First-principles data

HSE06 hybrid DFT predicts that AlN₂RuTi₄ in P-6m2, hexagonal has a density of states N(E) averaged over approximately EF ± 0.4 eV of 0.413 states/eV per atom.
rSCAN predicts that a Te dopant on a Se site (TeSe) in CuGa₂LiSe₄ in I-42m, tetragonal (with 12.5% tellurium) has a calculated max. energy gap near EF of 0.542 eV and a calculated E_gap (HOMO-LUMO) of 0.542 eV.
rVV10 gives a neutral vacancy on the Te sublattice (VTe) (next to 1 Hf and 2 Zr) in Hf₃S₅Te₃Zr in Pm, monoclinic (24-site supercell) (remark: doubtful: the moment doesn't fit the electron count, so bands are partly filled on this k-mesh) a net magnetic moment of the simulation cell (spin only) of 0.782 Bohr magnetons and a maximum atom-resolved spin moment of 0.092 Bohr magnetons.
MACE-MPA-0+D3(BJ) (machine-learned potential) gives OSeTe in P2₁/m, monoclinic an atomic volume of 21.5 Å^3/atom.
HSE06 hybrid DFT predicts that Cd₄Mg₂S₃Se₃ in P3m1, trigonal has a calculated max. energy gap near EF of 2.046 eV and a calculated E_gap (HOMO-LUMO) of 2.046 eV.
DFT (PBEsol) gives a neutral vacancy on the Ni sublattice (VNi) in spinel nickel cobalt sulfide (28-site supercell) a density of states N(E) averaged over approximately EF ± 0.4 eV of 0.578 states/eV per atom.
rMS-RPBEl predicts that a Ga dopant on a Si site (GaSi) (9-fold site) in ZrNiAl-type RuScSi (on 1 of 9 sublattice sites) (remark: doubtful: it includes the strain energy of another functional's geometry) has a substitution energy E_sub of 0.44 eV.
r2SCAN meta-GGA predicts that a Ga dopant on a Si site (GaSi) (6-fold site) in Ge₂HfN₈Si₃ in C2/m, monoclinic (on 1 of 6 sublattice sites) (remark: doubtful) has a net magnetic moment of the simulation cell (spin only) of 0.487 Bohr magnetons and a maximum atom-resolved spin moment of 0.082 Bohr magnetons.
r2SCAN meta-GGA gives BaZrP2 in R-3m (remark: doubtful: the average over energy may be far from the value at the Fermi level itself, and can even change the other way) a density of states N(E) averaged over approximately EF ± 0.4 eV of 0.164 states/eV per atom.
r2SCAN meta-GGA predicts that a Cr dopant on a Fe site (CrFe) in Au₂FePd₅ in I4/mmm, tetragonal (on 1 of 4 sublattice sites) has a density of states N(E) averaged over approximately EF ± 0.4 eV of 0.857 states/eV per atom, a degree of spin polarisation around EF of -13.14 % and a maximum atom-resolved spin moment of 3.802 Bohr magnetons.
DFT (PBEsol) predicts that Hg substituting for In (4-fold site) in a sheet of ZnIn2S4 (1 in 8) (remark: doubtful: the moment doesn't fit the electron count, so bands are partly filled on this k-mesh) has a net magnetic moment of the simulation cell (spin only) of 0.556 Bohr magnetons and a maximum atom-resolved spin moment of 0.086 Bohr magnetons.
r2SCAN+rVV10 gives Mo₃Ni₂Ru₃ in P4mm, tetragonal a density of states N(E) averaged over approximately EF ± 0.4 eV of 0.802 states/eV per atom.
TM predicts that Cl₆RbV(010) surface in C2/m, monoclinic (17.2 Å slab) has an electron affinity (EA) of 6.27 eV.
HSE06 hybrid DFT gives CdI2-type hafnium diselenide a calculated max. energy gap near EF of 1.167 eV and a calculated E_gap (HOMO-LUMO) of 1.167 eV. When HfSe2 (P-3m1) is measured, the band gap is 1.1 eV.
N12 predicts that Pt₆RhRu in P4/mmm, tetragonal has a density of states N(E) averaged over approximately EF ± 0.4 eV of 1.550 states/eV per atom.
PET-OMAD-S (machine-learned potential) predicts that Al₃GaP₂Sb₂ in Pm, monoclinic has a bulk modulus of 62 GPa.